Computed values

crystal  symmetry  case  functional  remark  result  experiment
BaAl₂HfO₆  R32  at 12 GPa  DFT (PBE)  -  unit cell dimension a 5.292 Å; lattice parameter c 12.93 Å; density ρ 7.398 g cm⁻³; mean distance to the closest neighbouring atom 1.975 Å; distance from barium to the closest atom in its first coordination shell 2.475 Å; distance from barium to the furthest atom in its first coordination sphere 2.817 Å  -
Fe₄PtNi₃  Cmmm  +2% uniaxial strain along [010]  MACE-MPA-0 (machine-learned potential)  -  energy relative to the unstrained structure 2.697 meV per atom; uniaxial stress (tension positive) 3.615 GPa  -
GeBiInTe4  I-4m2  at 6 GPa  DFT (PBE)  -  cell volume per atom 29.2 Å³ per atom  -
cubic perovskite KNbO₃  -  -1.5% biaxial strain in the (110) plane  DFT (PBE)  -  cell volume per atom 12.8 Å³ per atom  unstrained KNbO3 (P4mm): volume 12.98 Å³/atom (diffraction)
Se  P3₁21  +1.2% shear strain between [0001] and [11-20]  MACE-MPA-0+D3(BJ) (machine-learned potential)  doubtful: it relaxed to a cell whose proportions differ from the given one's by over 8%; without LO-TO splitting  highest-frequency Γ mode without LO–TO splitting 205 1/cm  unstrained Se (P3221): highest zone-centre phonon 237 cm⁻¹ (Raman-active A1 mode)
Mn₃SnP₄O₁₆  Pm  -  PBE+U  -  magnetization M 0.54 Bohr magnetons per atom  -
Ta2W3C2N3  Pm  -  SevenNet-l3i5 (machine-learned potential)  -  Voigt–Reuss–Hill shear modulus 134.1 GPa; Young's modulus (Voigt–Reuss–Hill average) 357.0 GPa; Poisson's ratio (Voigt–Reuss–Hill average) 0.331; polycrystalline longitudinal elastic wave velocity vl 5.902 km/s; polycrystalline transverse sound velocity 2.967 km/s; elastic Debye temperature θD 449.9 K  -
KLiTe  P4/nmm  +2% biaxial strain in the (001) plane  DFT (PBEsol)  -  cell volume per atom 29.8 Å³ per atom  unstrained KLiTe (P4/nmm): volume 30.12 Å³/atom (diffraction)
ScTaO₄  P4̄m2  -  DFT (r2SCAN)  doubtful: it includes the strain energy of another functional's geometry  ΔHf -3.36 eV atom⁻¹  -
cubic perovskite SrRuO₃  -  -  HSEsol  -  computed band gap 0.00 eV  SrRuO3 (Pnma): band gap 0 eV (a metal, no gap)
Ba₂ZnTeO₆  Fm3̄m  -2% biaxial strain in the (001) plane  BLYP  doubtful  directionally averaged hole effective mass (harmonic mean) 1.231 m_0  -
Mg2CdZnO4  P4/mmm  -1% uniaxial strain along [110]  PET-OMat-S (machine-learned potential)  -  energy relative to the unstrained structure 0.731 meV per atom; uniaxial stress (tension positive) -2.075 GPa  -
Sr₂H₂ClBr  P4mm  -1.6% uniaxial strain along [100]  HSE06@PBE  -  computed direct band gap 5.072 eV  -
Ru₂Ni  P4/nmm  +1% biaxial strain in the (100) plane  PET-MAD-S 1.6 (machine-learned potential)  -  energy relative to the unstrained structure 3.465 meV per atom; average of the two in-plane principal stresses (tension taken as positive) 4.453 GPa  -
SrZrNi₄Si₄  P4mm  -  DFT (PBE)  -  cell volume per atom 15.2 Å³ per atom  -
Hg₂Cd₂O₃Te  P4/mmm  -  DFT (PBEsol)  -  density ρ 9.211 g cm⁻³; mean distance to the closest neighbouring atom 2.261 Å; unit cell dimension a 3.833 Å; ⟨dNN⟩ (Te site, 6-fold coordination) 2.752 Å  -